{"compound": "Mo3Ta2NbC6", "space_group": "P-3m1, #164", "method": "PET-OMAD-S (machine-learned potential)", "G_VRH [GPa]": 149.4, "Young's modulus E in the Hill approximation [GPa]": 387.2, "second-order elastic constant C11 [GPa]": 507.7, "second-order elastic constant C12 [GPa]": 207.7, "second-order elastic constant C13 [GPa]": 239.0, "second-order elastic constant C33 [GPa]": 459.5}
{"compound": "K2TiTaO6", "space_group": "Fm-3m, #225", "method": "SCAN+rVV10", "electronic density of states near the Fermi level (within about 0.2 eV) [states/eV per atom]": 0.462}
{"compound": "rock-salt MgO", "system": "-2% uniaxial deformation along [001]", "method": "PET-OMAD-S (machine-learned potential)", "strain energy per atom [meV/atom]": 3.179, "longitudinal stress in uniaxial tension (+) or compression (−) [GPa]": -5.625}
{"compound": "Na2RaSiS4", "space_group": "I-42m, #121", "method": "r2SCAN", "remark": "without LO-TO splitting", "maximum zone-center phonon frequency (no LO-TO splitting) [cm⁻¹]": 502}
{"compound": "LiCu2SbS4", "space_group": "I-4, #82", "method": "SOGGA11", "computed lowest direct bandgap [eV]": 0.169}
{"compound": "V6CuNi", "space_group": "Pm-3, #200", "method": "PBEsol", "lowest q = 0 optical phonon frequency ν_opt (minus sign if imaginary) [cm⁻¹]": 154.1}
{"compound": "CaTlSeBr", "space_group": "R3m, #160", "method": "LDA", "total (electronic + ionic) dielectric constant": 10.8}
{"compound": "Ag5Cu", "space_group": "P-3m1, #164", "method": "PET-MAD-S 1.6 (machine-learned potential)", "lowest q = 0 optical phonon frequency ν_opt (minus sign if imaginary) [cm⁻¹]": 38.52}
{"compound": "Cs2Hg3Zr2S8", "space_group": "P-1, #2", "method": "HSE06", "E_form [eV atom⁻¹]": -1.05}
{"compound": "CdGePBi", "space_group": "I212121", "method": "LDA", "E_form [eV atom⁻¹]": 0.11}
{"compound": "Mg4ZnS2Te3", "space_group": "Imm2, #44", "method": "DD-r2SCANH", "computed VBM–CBM gap [eV]": 3.34}
{"compound": "TiMoC2", "space_group": "R3m, #160", "method": "mBEEF", "computed VBM–CBM gap [eV]": 0.00}
{"compound": "NbCuCo4", "space_group": "F-43m, #216", "method": "r2SCAN", "lowest q = 0 optical phonon frequency ν_opt (minus sign if imaginary) [cm⁻¹]": 105.2}
{"compound": "ordered ZnS0.5Se0.5", "space_group": "I-42d, #122", "method": "r2SCAN", "relative permittivity εr (electronic contribution, averaged over directions)": 5.915, "zero-frequency electronic refractive index (directional average)": 2.432, "double refraction (ne − no)": 0.002}
{"compound": "BaSiO3", "space_group": "P212121, #19", "method": "PBEsol", "unit cell dimension a [Å]": 4.552, "unit cell dimension b [Å]": 5.572, "length of lattice vector c [Å]": 12.45, "mass density [g/cc]": 4.489, "average nearest-neighbor distance ⟨dNN⟩ [Å]": 1.821, "avg. distance from Si to its 4 NNs [Å]": 1.643, "experiment": "a = 4.585, b = 5.619, c = 12.45 Å (powder XRD, on the paper's own axes), density = 4.4 g/cm³ (given as specific gravity)"}
{"compound": "SiGe3", "space_group": "R3m", "method": "r2SCAN+rVV10", "computed lowest direct bandgap [eV]": 0.781}